formula; space group; system; experimental value; theory; remark; result
OsBeGe; P3₁12, trigonal; (21̄1̄1) surface plane; -; DFT-r2SCAN; -; surface energy per unit area 2.07 J/m^2
BeGa₂GeP₄; I4̄2m, tetragonal; -; -; r2SCAN+rVV10; -; mean atomic volume 18.7 Å³/atom
Nb12SnGe3; R-3c; -; -; DFT-r2SCAN; -; formation enthalpy -0.30 eV atom⁻¹
ZnGe₅As₂; P4̄m2, tetragonal; temperature: 150; -; DFT-r2SCAN; -; "relative weight of four-phonon processes in the scattering of heat-conducting phonons at 150 K (r2SCAN Boltzmann transport) 4.0 %; κ-weighted median phonon MFP (r2SCAN, BTE, 150 K) 619.0 nm"
Be₂PoTe; I4̄2d, tetragonal; -; -; r2SCAN+rVV10; -; "elastic shear modulus 39 GPa; E 95 GPa"
BeSi7B55As7; P1; -; -; r2SCAN+rVV10; -; net magnetic moment μ 0.00 Bohr magnetons per atom
FeCoNi₂; P4/mmm, tetragonal; -; -; DFT-r2SCAN; -; net magnetic moment μ 1.50 Bohr magnetons per atom
Pd6TeS8; Fm-3m; -; -; r2SCAN+rVV10; -; mean atomic volume 23.2 Å³/atom
Sr₄Sb₂Te; I4̄2d, tetragonal; (100) surface plane; -; r2SCAN+rVV10; -; surface energy per unit area 0.65 J/m^2
CaCo2O4; Pnma; -; -; r2SCAN+rVV10; -; mean atomic volume 9.2 Å³/atom
Li2Zn4O5; Pnnm; -; -; DFT-r2SCAN; -; "optical dielectric constant entering the Fröhlich polaron model 3.92; ε_static (polaron model input) 9.5"
Be₂B₂O₅; Imm2, orthorhombic; -; -; DD-r2SCANH; -; calculated E_g 9.87 eV
Ag2Ti2VO6(PO4); C2; (100) surface; -; r2SCAN+rVV10; -; IP 6.62 eV
CaNbO2N; Pmc21; -; -; r2SCAN, of the electrons alone, at long wavelengths; -; "birefringence δ 0.323; real part of the refractive index 2.512"
jadeite (NaAlSi₂O₆); C2/c, monoclinic; temperature: 300; thermal conductivity 5.62 W/(m K) (jadeite, 298 K), thermal conductivity 5.611 W/(m K) (jadeite, 298 K); Boltzmann equation in PET-MAD, on a structure that the potential relaxed and DFT didn't; -; "phonon MFP at 50% of cumulative κ_L at room temperature from the Boltzmann transport equation with an MLIP 29.9 nm; a-axis lattice thermal conductivity at room temperature (BTE, machine-learned potential) 6.87 W/(m·K); bb component of the lattice thermal conductivity tensor at room temperature (BTE with MLIP force constants) 7.08 W/(m·K); lattice thermal conductivity along the c axis at room temperature (BTE, MLIP) 11.01 W/(m·K)"
Cu2S; Pbcn; -; "Cu2S (chalcocite, monoclinic, P21/c): density 5.6 g/cm³; Cu2S (monoclinic low chalcocite, P21/c): smallest direct gap 1.47 eV (nanostructure, film, UV-visible reflectance)"; DFT-HSE06; -; "calculated minimum direct energy gap 0.99 eV; volumetric mass density 5.78 g/cm3; decomposition energy (negative if stable) 67 meV atom⁻¹"
SrMg₂ Laves phase; -; -; -; DFT-r2SCAN; -; bulk modulus 27 GPa
Ga₂AlAs₃; Cmc2₁, orthorhombic; -; -; HSEsol; -; formation enthalpy -0.49 eV atom⁻¹
BiAsO₃; P2₁/c, monoclinic; -; -; r2SCAN+D4; -; static relative permittivity 19.1
GdBiFe₂O₆; Pmn2₁, orthorhombic; -; -; DFT-r2SCAN; -; "elastic shear modulus 77 GPa; E 202 GPa"
ordered ScGa₀.₅Al₂.₅; I4mm, tetragonal; -; -; DFT-r2SCAN; -; mean atomic volume 17.3 Å³/atom
CuZn3InS5; P1; -; -; DFT-r2SCAN; -; "volumetric mass density 4.39 g/cm3; decomposition energy (negative if stable) 11 meV atom⁻¹; E_coh 3.38 eV atom⁻¹"
LiCdGa; Pnma, orthorhombic; -; -; DFT-r2SCAN; -; net magnetic moment μ 0.00 Bohr magnetons per atom
MgSnSb2; I-42d; temperature: 300; -; derived from AMSET without the carriers' screening of phonons (r2SCAN's bands fitted to HSE06's, with spin-orbit coupling), and from the phonons' Boltzmann equation (r2SCAN); -; dimensionless figure of merit at 900 K, optimised over electron concentration, with the phonon thermal conductivity scaled from 300 K 0.71
Zn₂GeAs₂I₂; P4̄m2, tetragonal; temperature: 600, bands: hse06, carriers: electrons, doping: 19; -; phonons at Γ and the response to a field (r2SCAN+rVV10); -; "low-frequency dielectric constant used as input to AMSET 9.8; effective polar-optical-phonon (POP) energy 13 meV"
3C-SiC; -; -; band gap 2.4 eV (3C, zincblende, 298 K); TASK; -; calculated E_g 2.00 eV
LiPd₂Be₁₅; R3̄m, rhombohedral; -; -; DFT-r2SCAN; -; mean atomic volume 9.1 Å³/atom
KBaYWO₆; P4/nmm, tetragonal; -; -; DFT-r2SCAN; -; net magnetic moment μ 0.00 Bohr magnetons per atom
Ba₈Sr₂Mg₂Ga₂OsTa₂W₃O₃₀; Immm, orthorhombic; -; -; r2SCAN+U; -; formation enthalpy -2.90 eV atom⁻¹
LiGaGe₆; P6₁, hexagonal; (123̄0) surface plane; -; r2SCAN+rVV10; perhaps lowered by a distortion; surface energy per unit area 0.93 J/m^2
V₂CrMnSi; R3m, rhombohedral; temperature: 300, mass of: Si, mass: 9.0; -; Boltzmann equation in r2SCAN, with Si's mass set to 9; without scattering by spins; "b-axis lattice thermal conductivity at room temperature (BTE, r2SCAN) with the atomic mass of one element changed 137.52 W/(m·K); c-axis lattice thermal conductivity at room temperature from the Boltzmann transport equation in r2SCAN with the atomic mass of one element altered 114.37 W/(m·K)"
TiV₄Al₂C₃; R3̄m, rhombohedral; -; -; DFT-r2SCAN; -; net magnetic moment μ 0.00 Bohr magnetons per atom